Simulation summary

1. Al2CTe (space group P-4m2): PET-OMat-S (machine-learned potential) mean atomic volume 19.1 Å³/atom
2. Sc2SnSiO7 (space group Cm), cell parameters taken from Sc2SnGeO7: r2SCAN average nearest-neighbor distance 1.831 Å, Si-site bond length averaged over the 4 nearest neighbours 1.649 Å
3. Hf4PdCu (space group P4/mmm): SevenNet-0 (machine-learned potential) (remark: without LO-TO splitting) highest optical phonon frequency at Γ 146 cm⁻¹
4. La3TaO7 (space group C222_1): HSE06 mean atomic volume 15.2 Å³/atom
5. Cd3Zn3Se2Te4 (space group Cm): r2SCAN ρ_calc 5.597 g/cm3, average nearest-neighbor distance 2.603 Å, cell length a 22.83 Å, b lattice parameter 4.356 Å, c 7.171 Å, conventional unit cell angle β 90.06 deg
6. RbNaMgO2 (space group C2/c), (001)-plane biaxial strain: -1.5%: r2SCAN lowest q = 0 optical phonon frequency ν_opt (minus sign if imaginary) 62.55 cm⁻¹, direction-averaged optical dielectric constant 2.844, mean long-wavelength refractive index 1.686
7. Pd4AgAu3 (space group R-3m): r2SCAN density of states within about 0.4 eV of the Fermi energy 0.666 states/eV per atom, highest Γ-point phonon frequency of the simulation cell 193.3 cm⁻¹, ΔH_mix relative to PdAg (R-3m) and PdAu (R-3m) -14.17 meV/atom
8. CdMg2Se2Te (space group Cmc2_1): PBEsol mean atomic volume 28.8 Å³/atom
9. In3Al2AsSb4 (space group R3m), at 2 GPa: r2SCAN volumetric strain -3.596 %
10. rutile SnO2 (space group P4_2/mnm), (100)-plane biaxial strain: +0.75%: GW (G0W0@PBEsol) calculated E_gap 2.42 eV; vs measured: unstrained SnO2 (P42/mnm): band gap = 3.62 eV (300 K)
11. CoSnSb (space group F-43m): r2SCAN ρ_calc 8.392 g/cm3, average nearest-neighbor distance 2.680 Å, cell length a 6.188 Å, Co-site bond length averaged over the 8 nearest neighbours 2.680 Å
12. CaMg3P2N6 (space group P1): HLE17 electron band mass 0.42 m_e
13. CaRh2GaSi (space group I4mm), at 10 GPa: r2SCAN volumetric strain -7.020 %
14. LuScCu2O2Te2 (space group P4mm): PBEsol mean atomic volume 16.9 Å³/atom
15. TaRuNiCu (space group I-4m2): MACE-MPA-0 (machine-learned potential) Voigt–Reuss–Hill shear modulus 85.49 GPa, aggregate Young's modulus Y (VRH) 228.9 GPa, elastic constant C11 295.2 GPa, elastic constant C12 200.8 GPa, elastic constant C13 208.9 GPa, elastic constant C33 301.0 GPa
16. RbNaZn2P2 (space group P-3m1): PBEsol (remark: doubtful) direction-averaged optical dielectric constant 8.607, mean long-wavelength refractive index 2.934
17. Sn2PbSi (space group C2): r2SCAN (remark: without LO-TO splitting) highest optical phonon frequency at Γ 400 cm⁻¹
18. ScRu2RhB2 (space group Cmmm): r2SCAN density of states within about 0.2 eV of the Fermi energy 0.536 states/eV per atom, intraband plasma frequency ω_p (isotropic average) 4.341 eV, direction-averaged resistivity scaling figure of merit (ρ_0λ) 11.98 10⁻¹⁶ Ω m²
19. CsNaTe (space group P-6m2): PBEsol bulk modulus 15 GPa
20. Ta2InAl (space group I-4m2): SCAN mean atomic volume 17.7 Å³/atom
21. CsGeSe3 (space group P-1): rSCAN (remark: doubtful: it includes the strain energy of another functional's geometry) formation energy from the elements -0.72 eV atom⁻¹
22. Ba2AgP (space group R-3m): PBEsol lowest q = 0 optical phonon frequency ν_opt (minus sign if imaginary) 57.05 cm⁻¹
23. W2AlGaS8 (space group Cm), +6.75% shear strain between [010] and [100]: PBEsol (remark: without LO-TO splitting) highest optical phonon frequency at Γ 443 cm⁻¹
24. Cd5SSeTe3 (space group R3m): Stillinger-Weber (force field) mean atomic volume 30.7 Å³/atom
25. L12 Mn3Ge, (001)-plane biaxial strain: +1%: optB86b-vdW magnetic moment 1.27 Bohr magnetons per atom; vs measured: unstrained Mn3Ge (D0_22, I4/mmm): saturation moment per atom = 0.23 μB (298 K, composition Mn3.4Ge)
26. ZrMo2SiC4 (space group P3m1): LDA calculated E_gap 0.00 eV
27. Cs2NaAlF6 (space group Fm-3m): r2SCAN mean atomic volume 15.9 Å³/atom; vs measured: Cs2NaAlF6 (R-3m): volume = 16.46 Å³/atom (diffraction)
28. SnC2N2Te2 (space group P-1): HSE06 calculated smallest direct gap 2.447 eV
29. Sc2ZnCdSn2 (space group Amm2): r2SCAN density of states within about 0.4 eV of the Fermi energy 0.414 states/eV per atom, highest Γ-point phonon frequency of the simulation cell 216.1 cm⁻¹
30. RbLi2InCl6 (space group R-3): PBEsol mean atomic volume 27.3 Å³/atom
31. Ca6AlPbO2 (space group Fm-3m): MACE-MPA-0 (machine-learned potential) transverse wave speed c_T in a polycrystalline solid 3.104 km s⁻¹, Debye temperature Θ_D from the average sound velocity 357.8 K
32. TaNbCuAl3 (space group R3m): HSE06 mean atomic volume 15.0 Å³/atom